## Mo2WSe3Te3 (Cm, no. 8), isolated sheet, 2L
vdW-DF-cx results
calculated direct band gap: 1.128 eV

## molybdenum nitride trichloride (MoNCl3) (P-1, no. 2), isolated sheet, 2L
N12 results
calculated direct band gap: 1.686 eV

## VAgCs2S4 (010) (Fddd, no. 70), 10.5 Å thick film
HISS results
calculated direct band gap: 2.165 eV

## NiAs-type barium oxide (10-10) (P6_3/mmc, no. 194), 13.0 Å thick film
HISS results
calculated direct band gap: 2.208 eV
expt.: bulk BaO (NaCl type, Fm-3m): smallest direct gap = 3.98 eV (single crystal, 2 K, direct gap at X point)

## InPO4 (I-4), (100) surface, 7.8 Å film
HSE12s results
calculated direct band gap: 5.570 eV

## HgFr2F2Cl2 (100) (I4/mmm, no. 139), 12.4 Å thick film
HSE06 results
calculated direct band gap: 3.854 eV

## Cu2CsCl2I (100) (P2_1/m, no. 11), 21.2 Å thick film
HSE12s results
calculated direct band gap: 3.787 eV

## HgAg2GeTe4 (100) (I-42m, no. 121), 15.8 Å thick film
HSE06 results
calculated direct band gap: 1.099 eV

## InGa3TeSe3 (Cm)
HISS results
calculated direct band gap: 1.683 eV
hole effective mass (harmonic mean over directions): 0.346 m_e

## AlGa2B2As5 (11-20) (R3m, no. 160), 7.5 Å thick film
HSE06 results
calculated direct band gap: 1.756 eV

## Li3YAs2, (10-10) film, about 11 Å thick (on the ordered crystal's own axes)
HSEsol results
calculated direct band gap: 0.828 eV

## AgYS2 (11-20) (P3m1, no. 156), 4.0 Å thick film
r2SCAN+D3(BJ)-ATM results
calculated direct band gap: 2.827 eV

## chalcopyrite CuBSe2 (I-42d), (110) surface, 5.6 Å film
HISS results
calculated direct band gap: 2.322 eV

## Ca3STe2 (10-10) (P6_3/mmc, no. 194), 7.3 Å thick film
HSE06 results
remark: doubtful: the cells may differ in a second way, such as a distortion that only some of them made, so their differences needn't come from the stated change
calculated direct band gap: 1.247 eV

## lithium hexahydridoplatinate(IV) (Li2PtH6) (Fm-3m, no. 225), (111) face, 15.3 Å thick film
optB88-vdW results
calculated direct band gap: 3.509 eV

## Sr2TeH2 (I4/mmm, no. 139)
N12-SX results
calculated direct band gap: 2.599 eV

## Sr2ScSbO6, (010) film, about 11 Å thick, with S for the outermost O
HSE06 results
calculated direct band gap: 2.198 eV

## Hg2CdS2Se (010) (Cmc2_1, no. 36), 7.3 Å thick film
HSE06 results
calculated direct band gap: 1.767 eV

## TaZrScO6 (100) (P4_2nm, no. 102), 4.8 Å thick film
TM results
calculated direct band gap: 4.042 eV

## calcium oxide (CaO) (P6_3/mmc, no. 194)
HSE06 results
calculated direct band gap: 4.569 eV
expt.: CaO (phase not stated): smallest direct gap = 6.88 eV (2 K, at X)

## barium molybdate (BaMoO4) (P2_1/m, no. 11), (001) face, 22.4 Å thick film
HISS+SOC results
calculated direct band gap: 6.431 eV
expt.: BaMoO4 (I41/a): optical gap = 4.43 eV (at an unstated temperature, by optical absorption, on a single crystal)

## InAlO3 (R3c), (11-20) surface, 10.3 Å film
HSE06 results
calculated direct band gap: 3.475 eV

## H4Al2Si2O9 (P1), sheet, 1 layer
HSE06+D3 results
calculated direct band gap: 5.938 eV

## SnGeSe2 (P2_1/m, no. 11)
TM results
calculated direct band gap: 0.961 eV

## orthorhombic silicon diarsenide
GW (G0W0 from r2SCAN) results
calculated direct band gap: 1.803 eV

## NaCsPo (100) (P4/nmm, no. 129), 5.4 Å thick film
PBEsol results
calculated direct band gap: 1.482 eV

## Sn4SSe7 (Cm), sheet, 1 layer
HSE03 results
calculated direct band gap: 1.433 eV
hole effective mass (harmonic mean over directions): 0.344 m_e

## Tl5ScS4 (C2/m, no. 12)
HSE06 results
calculated direct band gap: 2.027 eV
hole effective mass (harmonic mean over directions): 0.454 m_e

## Ge3C2 (110) (Imm2, no. 44), 11.4 Å thick film
HSE06 results
calculated direct band gap: 0.688 eV

## Al2PAs (I-42d), (110) surface, 5.9 Å film
HISS results
calculated direct band gap: 1.233 eV

## SnHf3Se8 (P2/m, no. 10)
HSE06+D3 results
calculated direct band gap: 0.867 eV

## Cd3MgSTe3 (11-20) (P3m1, no. 156), 8.9 Å thick film
N12-SX results
calculated direct band gap: 2.605 eV